Simulation summary

| Crystal | Space group | Case | Method | Remark | Result | experimental value |
|---|---|---|---|---|---|---|
| orthorhombic YAuAl | Pnma | - | GGA-PBEsol | - | electronic density of states near the Fermi level (within about 0.4 eV) 0.547 states/eV per atom | - |
| ZrS3 | - | chlorine-on-sulfur substitution (3-fold site) in a sheet, doped with 4.17% chlorine | vdW-DF2 | - | calculated electronic gap between occupied and empty levels 0.000 eV | - |
| InFeB2O6 | R-3 | Al substituting for In, 1 in 4 | vdW-DF | not the ground state | total magnetization of the cell 20 μB; maximum local spin moment 4.101 μB | - |
| monoclinic YbHO2 | P21/m | - | GGA-PBEsol | 4f levels left out | calculated band gap E_g 4.02 eV | - |
| rhombohedral ReAgF6 | R-3 | technetium-on-rhenium substitution, substitution level 1/4 | GGA-PBEsol | doubtful: two programs disagree under PBEsol | energy of substitution -0.10 eV | - |
| PdSnSe3 | - | 2D sheet | r2SCAN meta-GGA | - | a-axis lattice constant 3.831 Å; cell parameter along the b axis 6.604 Å; geometric thickness (center to center of the outermost atoms) 6.362 Å | - |
| tetragonal Rb2MnF5 | P4/mmm | titanium-on-manganese substitution, substitution level 1/4 | HSE06 hybrid DFT | doubtful | calculated largest gap near E_F 2.038 eV | - |
| NbW3 | P42/mmc | Mn substituting for Nb, 1 in 8 | MACE-MPA-0 (machine-learned potential) | - | energy of substitution 0.52 eV | - |
| Fe2GaAl | Fm-3m | neutral Ga vacancy, 32-atom cell, from the pure elements | AM05 | doubtful: it includes the strain energy of another functional's geometry | formation energy E_f 2.78 eV | - |
| BaCu2Si | Pmmn | (010) surface, 13.1 Å film | rev-vdW-DF2 | - | surface energy σ 0.97 J/m2 | - |
| double perovskite Ba2CaReO6 | I4/m | (100) surface, thickness t = 11.8 Å | PET-OMAD-S (machine-learned potential) | - | surface energy σ 0.92 J/m2 | - |
| hexagonal Sc3RuAl3Sn2 | P-62m | (10-10) surface, thickness t = 12.0 Å | r2SCAN+rVV10 | - | WF 3.63 eV | - |
| monoclinic Pt5Ni3Si8 | Pm | neutral vacancy on the silicon sublattice (site 6 of 8), 32-site supercell, all Δμ = 0 relative to the elemental phases | vdW-DF3-opt2 | doubtful: it includes the strain energy of another functional's geometry | formation energy E_f 0.93 eV | - |
| tetragonal La2Ni4P3 | I-4m2 | neutral native lanthanum interstitial, 36-site supercell, all Δμ = 0 relative to the elemental phases | GGA-PBEsol | - | formation energy E_f 1.73 eV | - |
| tetragonal SrIn6Ga2 | P4/mmm | neutral carbon interstitial, 36-atom simulation cell | r2SCAN meta-GGA | - | electronic density of states near the Fermi level (within about 0.4 eV) 0.394 states/eV per atom | - |
| Hf3TaNb3C7 | Cm | - | r2SCAN+D3(BJ)+SOC | - | electronic density of states near the Fermi level (within about 0.4 eV) 0.268 states/eV per atom | - |
| orthorhombic Co2C | Pnnm | - | GGA-PBEsol | - | a-axis lattice constant 4.313 Å; cell parameter along the b axis 4.329 Å; lattice constant c 2.851 Å; calculated density 8.101 g/cm³; mean nearest-neighbour (NN) spacing 1.884 Å; minimum atomic pair distance r_min 1.884 Å | a = 4.371, b = 4.447, c = 2.897 Å (diffraction, on the paper's own axes), density 7.67 g/cm³ (X-ray density) |
| MgPt6Bi | P4/mmm | neutral Mg interstitial, 32-atom cell | GGA-PBEsol | - | electronic density of states near the Fermi level (within about 0.4 eV) 0.488 states/eV per atom | - |
| tetragonal CsMnF4 | P4/n | neutral vacancy on the fluorine sublattice (3-fold site), 24-atom simulation cell | PBEsol+DMFT | - | largest long-lived d-shell local moment in the paramagnetic state 4.898 μB; largest instantaneous d-shell magnetic moment 4.908 μB | - |
| Fe6NiPtN2 | Fm-3m | - | GGA-PBEsol | doubtful: two programs disagree under PBEsol | bulk modulus B 226 GPa | - |
| Ta4Nb5 | I4/mmm | (100) surface, 9.8 Å film | r2SCAN meta-GGA | - | mean nearest-neighbour (NN) spacing 2.770 Å; geometric slab thickness excluding atomic radii 7.922 Å; minimum atomic pair distance r_min 2.723 Å | - |
| tetragonal Pd7SnP2Te2 | I4/mmm | - | HSEsol | - | electronic density of states near the Fermi level (within about 0.4 eV) 0.285 states/eV per atom | - |
| tetragonal Na6S2O9 | I4/mmm | neutral vacancy on the oxygen sublattice (6-fold site), 34-atom simulation cell | DSH | doubtful | calculated largest gap near E_F 4.162 eV | - |
| monoclinic YCuSi3 | P2/m | (110) surface, thickness t = 8.4 Å | OFR2 | - | WF 3.91 eV | - |
| rhombohedral ordered Ba0.8Sr0.2Te | R-3m | neutral fluorine interstitial, 30-atom simulation cell | r2SCAN+SOC | - | calculated largest gap near E_F 1.805 eV; calculated electronic gap between occupied and empty levels 0.000 eV | - |
| Pb2CdO2I2 | - | 2D sheet | DFT-LDA | - | ionization energy 5.91 eV | - |
| cubic Cs2IrF6 | Fm-3m | - | HSE06 hybrid DFT | - | maximum local spin moment 0.787 μB | - |
| monoclinic Hf5Te6Se2 | C2/m | - | r2SCAN meta-GGA | - | enthalpy of formation -1.06 eV atom⁻¹ | - |
| monoclinic Ca2ZnCdP2 | P2/m | - | HSE06 hybrid DFT | - | V/N 23.0 Å³/atom | - |
| cubic CuSnSb | F-43m | (110) surface, thickness t = 6.9 Å | WC | doubtful: it includes the strain energy of another functional's geometry | surface energy σ 0.53 J/m2 | - |
| CdGa2GeN4 | I-42m | - | rSCAN | doubtful | hole eff. mass (directional harmonic avg.) 0.411 m0 | - |
| V2Pd | P4/nmm | (100) surface, 5.9 Å film | r2SCAN meta-GGA | doubtful | net spin moment 0.67 μB per atom | - |